DFT results

Formula, Symmetry, System, measured, Method, Remark, Result
tin monotelluride, "P63/mmc, no. 194", started as NiAs type, -, LDA, -, density of electronic states g(E) within roughly 0.2 eV on either side of the Fermi level 0.174 states/eV per atom; mean Fermi speed 5.824 10⁵ m/s
Hf4Ru5Zn, P4/mmm, -, -, GGA-PBEsol, -, density of electronic states g(E) within roughly 0.2 eV on either side of the Fermi level 0.361 states/eV per atom; modulus of rigidity (Hill average) 101.6 GPa; Young's modulus (Voigt–Reuss–Hill average) 262.9 GPa; C11 373.3 GPa; C12 136.5 GPa; C13 125.6 GPa
V5WRu4, P4/mmm, -, -, r2SCAN+SOC, -, average volume per atom 13.6 Å^3/atom
P, Pa-3, -, "P (Cmce): volume 19.03 Å³/atom (293 K, diffraction)", rev-vdW-DF2, -, average volume per atom 32.6 Å^3/atom
InMnVCl6, P312, -, -, mBEEF, -, heat of formation -1.44 eV per atom
BiSbSeTe2, "C2, no. 5", at 1 GPa, -, GGA-PBEsol, -, theoretical energy band gap 0.00 eV
niobium pentaiodide, "P-1, no. 2", at 2 GPa, -, HSE12, -, theoretical Eg (direct) 1.413 eV
rubidium germanium chloride, "Cmcm, no. 63", -, RbGeCl3 (P21/m): volume 30.86 Å³/atom (diffraction), PET-MAD-S 1.6 (machine-learned potential), -, average volume per atom 27.8 Å^3/atom
Zr4Ir4FeCoNi2Al4, "I-42m, no. 121", -, -, LDA, -, net spin moment 0.06 μB per atom
Cs2SnF2Br2Cl2, "Fmmm, no. 69", -, -, r²SCAN, -, heat of formation -2.09 eV per atom
CrZr2NbN4, C2/m, -, -, MACE-MPA-0 (machine-learned potential), -, heat of formation -1.18 eV per atom
Rb2SiH5F, I4mm, -, -, PET-MAD-S 1.6 (machine-learned potential), without LO-TO splitting, ω_max(Γ) 1862 cm^-1
Rh5Co, P-3m1, -, -, PBEsol+DMFT, -, largest local d moment surviving at long times in the paramagnet 0.959 Bohr magnetons; largest equal-time local magnetic moment of any d shell 1.748 Bohr magnetons; quasiparticle mass enhancement 1.623
Cd2Hg2S2SeTe, "Amm2, no. 38", -, -, PET-OMat-S (machine-learned potential), -, heat of formation -0.35 eV per atom
K2PbSnGeS4, "Cm, no. 8", on the lattice of K2PbSnGeSe4, -, r²SCAN, -, median energy of optical transitions 4.330 eV
PtNb2S6, "P-1, no. 2", P-1 order, -, rev-vdW-DF2, -, average volume per atom 19.2 Å^3/atom
Sm3InO, "Pm-3m, no. 221", -, -, MACE-MPA-0 (machine-learned potential), -, longitudinal acoustic velocity (polycrystalline average) 4.134 km s⁻¹; transverse acoustic velocity vT in polycrystalline form 2.360 km s⁻¹; Debye temperature ΘD from the average sound velocity 271.0 K
Cu2B2S3Se, "C2, no. 5", C2 order with 42% unlike pairs, -, PET-OMAD-S (machine-learned potential), -, transverse acoustic velocity vT in polycrystalline form 3.592 km s⁻¹; Debye temperature ΘD from the average sound velocity 489.7 K
Ba3Ti2O7, "Imm2, no. 44", "-3% biaxial strain in the (010) plane, other dimensions held", -, LDA+U, doubtful, mh* (harmonic average over directions) 1.193 mₑ
PtAlIn, "P4/nmm, no. 129", -, -, GGA-PBEsol, -, average volume per atom 19.2 Å^3/atom
Hf3PtS8, P-3m1, -, -, TM, doubtful: it includes the strain energy of another functional's geometry, heat of formation -1.35 eV per atom
Y3RhAgPdGa3, "P-6, no. 174", -0.75% uniaxial strain along [11-20], -, r²SCAN, -, average volume per atom 19.8 Å^3/atom
Hf2Ti3CN4, "I4mm, no. 107", -3% biaxial strain in the (110) plane, -, optB86b-vdW, -, average volume per atom 10.0 Å^3/atom
CsBiSe2, "R3m, no. 160", -, -, RPA@r2SCAN, doubtful: it includes the strain energy of another functional's geometry, heat of formation -0.88 eV per atom
tungsten telluride, "P63mc, no. 186", on the lattice of PtTe2, "WTe2 (1T', 6-layer polytype): band gap 0.06 eV (quantum spin Hall monolayer on bilayer graphene/6H-SiC, ARPES)", rev-vdW-DF2, -, theoretical energy band gap 0.00 eV
Pt3Ni2CuAl6, "Cmmm, no. 65", -, -, AM05, -, density of electronic states g(E) within roughly 0.4 eV on either side of the Fermi level 0.351 states/eV per atom
Ru3Ge, "Fm-3m, no. 225", on the lattice of Co3Ge, -, PBEsol+SOC, -, density of electronic states g(E) within roughly 0.2 eV on either side of the Fermi level 1.306 states/eV per atom
Sc2AuAl, P4/mmm, -, -, HSE, -, incompressibility 93 GPa
WPd, P4/nmm, -, -, HISS, -, theoretical energy band gap 0.00 eV
In5AsSb4, "R-3m, no. 166", -, -, vdW-DF2, doubtful: it includes the strain energy of another functional's geometry, heat of formation 0.18 eV per atom
Sr2CaSe3, "Cmcm, no. 63", +2.25% shear strain between [001] and [010], -, HSEsol, -, theoretical Eg (direct) 2.638 eV
B4P3As, "R3m, no. 160", -, -, TASK, -, me* 0.29 mₑ